Compound; Symmetry; Case; Method; V/N [Å³/atom]; experimental value
chalcopyrite CuGaS2; I-42d; -; DFT-PBEsol; 18.3; volume 18.75 Å³/atom (diffraction)
WO3; Pbcm; -; r²SCAN+SOC; 13.9; WO3 (P21/c): volume 13.24 Å³/atom (diffraction)
NaLiCa2SbP; Pm, #6; -; PET-MAD-S 1.6 (machine-learned potential); 27.7; -
PbZnSSe; P63mc; at 1 GPa; r²SCAN+rVV10; 24.6; -
Sr2PtZn; P4/mmm, #123; -; DFT (LDA); 24.6; -
HfPt2Ga; P6_3/mmc, #194; -0.75% isotropic strain within the (11-20) plane; SCAN+rVV10; 16.2; -
Rb2MoF4Br2; I4/mmm, #139; -; hybrid DFT (HSE06); 25.5; -
MgTe; R-3m, #166; -; r²SCAN+D3(BJ); 32.9; MgTe (P63mc): volume 32.42 Å³/atom (diffraction)
CsNa2TaS4; I-42m, #121; -; Hartree-Fock; 33.1; -
CsFeF6; R-3m, #166; -; DFT (r2SCAN); 17.2; -
Au2SnSb; R-3m, #166; +1.5% isotropic strain within the (11-20) plane; hybrid DFT (HSE06); 23.3; -
SiSn; Imm2, #44; uniaxial [001] strain of -4.5%; SCAN+rVV10; 27.7; -
NbAu5; Cmmm, #65; uniaxial [001] strain of -1.6%; r²SCAN+D3(BJ); 17.3; -
TiPdSi; P-6m2, #187; -; vdW-DF3-opt1; 14.6; -
Mg2Cd2Hg2TeS5; C2, #5; -; HISS; 25.8; -
Cd5S2Se3; Imm2; -; DFT (r2SCAN); 27.4; -
Ca5NbO6; C2/m; -1.2% uniaxial strain along [100]; DFT-PBEsol; 12.7; -
CsNa2BiBr6; R3; -; WC; 35.3; -
K2NaAs; F-43m; -; DFT-PBEsol; 28.3; -
KHg2BSe2S2; Pmn21; -; DFT (r2SCAN); 23.9; -
LaScO3; R-3, #148; -; optPBE-vdW; 14.7; LaScO3 (Pnma): volume 13.31 Å³/atom (diffraction)
4Hb-TaS2; -; -; r²SCAN+D3(BJ); 19.2; TaS2 (Fmm2): volume 35.06 Å³/atom (diffraction)
MgCd2ZnTe4; Pmm2, #25; -; PBEsol+U; 32.2; -
MgSc2Al; Fm-3m, #225; -; DFT-PBEsol; 20.3; -